Calculated properties

W3Ni2Al4 in C222 by PBE => cell volume per atom 14.4 Å3/atom
hexagonal AgBSi in P63/mmc, hexagonal, at 10 GPa by PBE => cell volume per atom 13.2 Å3/atom
tetragonal Rb2HgF4 in I4/mmm, tetragonal, at 2 GPa by r2SCAN => cell volume per atom 19.8 Å3/atom
Ta3Nb5 in Pmmm by MS2 => cell volume per atom 17.9 Å3/atom
cubic Si7C in P-43m, cubic, -1.6% (111) biaxial strain by Tersoff (force field) => cell volume per atom 16.6 Å3/atom
rhombohedral PbZrS3 in R3m, rhombohedral by LDA => cell volume per atom 22.6 Å3/atom; vs experiment: PbZrS3 (Pnma): volume 23.63 Å³/atom (diffraction)
FeB-type YCu in Pnma by PET-OMat-S (machine-learned potential) => cell volume per atom 21.5 Å3/atom
monoclinic PbCd3Se4 in Cm, monoclinic, +1.2% (100) biaxial strain by LDA => cell volume per atom 27.8 Å3/atom
fcc Ag by r2SCAN => cell volume per atom 17.3 Å3/atom; vs experiment: volume 17.05 Å³/atom (293 K, diffraction)
SnGeTi2O8 in P3, at 3 GPa by MACE-MPA-0 (machine-learned potential) => cell volume per atom 19.9 Å3/atom
monoclinic MgSiTa2O8 in P2, monoclinic by PBEsol => cell volume per atom 10.1 Å3/atom
orthorhombic WMoSe4 in Pmma, orthorhombic, +3% (100) biaxial strain by MACE-MPA-0+D3(BJ) (machine-learned potential) => cell volume per atom 21.5 Å3/atom
Ge3SiO8 in P2/m by PBEsol => cell volume per atom 9.0 Å3/atom
monoclinic HfWO5 in Cc, monoclinic by PBE => cell volume per atom 12.7 Å3/atom
monoclinic AgCuAl in C2/m, monoclinic, +3% (001) biaxial strain by r2SCAN => cell volume per atom 14.5 Å3/atom
monoclinic SnSi3Ge4 in Cm, monoclinic by r2SCAN => cell volume per atom 23.0 Å3/atom